We ran HSE06 hybrid DFT on NaAlSiO4 (I-4, #82) and found that its atomic volume is 13.4 Å³ per atom. Measurements on NaAlSiO4 (P32) find a volume of 13.44 Å³/atom (300 K, diffraction). When Li2ZnO2 (P4_2/nmc, #137) is calculated with r2SCAN+D4, the atomic volume is 9.5 Å³ per atom. We ran r2SCAN meta-GGA on (HF)(NF3) (Cmc21) and found that its atomic volume is 12.8 Å³ per atom. We ran r2SCAN+rVV10 on HfZrSeS5 (Pm, #6) and found that its atomic volume is 21.1 Å³ per atom. When ScZr3TiSi3 (P-31m) is calculated with r2SCAN meta-GGA, the atomic volume is 18.4 Å³ per atom. When CdPo (F-43m, #216) is calculated with r2SCAN meta-GGA, the atomic volume is 38.5 Å³ per atom. In experiments on CdPo (F-43m), the volume is 37.01 Å³/atom (diffraction). When CaYbIn4 (P-6m2, #187) is calculated with r2SCAN meta-GGA, the atomic volume is 26.6 Å³ per atom. When ZrIn2 (I41/amd) is calculated with r2SCAN meta-GGA, the atomic volume is 22.1 Å³ per atom. When Ge(OH)F (P212121) is calculated with r2SCAN+D4, the atomic volume is 12.6 Å³ per atom. We ran r2SCAN meta-GGA on LiHg2S2I (Cmc21) and found that its atomic volume is 27.8 Å³ per atom. We ran r2SCAN+rVV10 on K2LiAlAs2 (Pmmn, #59) and found that its atomic volume is 26.5 Å³ per atom. We ran r2SCAN+rVV10 on Tl3TaSe2 (P-6m2, #187) and found that its atomic volume is 24.7 Å³ per atom. We ran r2SCAN+rVV10 on Sr3SnI8 (R-3m) and found that its atomic volume is 44.1 Å³ per atom. We ran r2SCAN meta-GGA on Sr2AsCl (I4_1/amd, #141) and found that its atomic volume is 30.9 Å³ per atom. We ran r2SCAN+rVV10 on TlPSe2S (Immm, #71) and found that its atomic volume is 26.3 Å³ per atom. When CsAuS (Cmcm, #63) is calculated with r2SCAN+rVV10, the atomic volume is 32.3 Å³ per atom. When KBe2(BO3)F2 (R32, #155) is calculated with r2SCAN meta-GGA, the atomic volume is 11.6 Å³ per atom. In experiments on it, the volume is 11.78 Å³/atom (diffraction). When Ca2PtZn (Fm-3m, #225) is calculated with r2SCAN meta-GGA, the atomic volume is 22.1 Å³ per atom. When Ca(SCN)2 (P2_1/c, #14) is calculated with r2SCAN meta-GGA, the atomic volume is 19.8 Å³ per atom. Measurements on Ca(SCN)2 (C2/c) find a volume of 17.37 Å³/atom (diffraction). We ran DFT (PBEsol) on Y2CuO2 (I4/mmm) and found that its atomic volume is 17.1 Å³ per atom. We ran r2SCAN meta-GGA on Eu3MgSi2O8 (P-3) and found that its atomic volume is 12.7 Å³ per atom. We ran r2SCAN+rVV10 on Tl2P2S6 (Immm) and found that its atomic volume is 24.2 Å³ per atom. In the lab, Tl2P2S6 (Immm) shows a volume of 24.65 Å³/atom (diffraction). We ran DFT (PBEsol) on SrCu2GeSb (P4/nmm, #129) and found that its atomic volume is 19.7 Å³ per atom. When CsAu2F7 (Aea2, #41) is calculated with r2SCAN meta-GGA, the atomic volume is 19.0 Å³ per atom.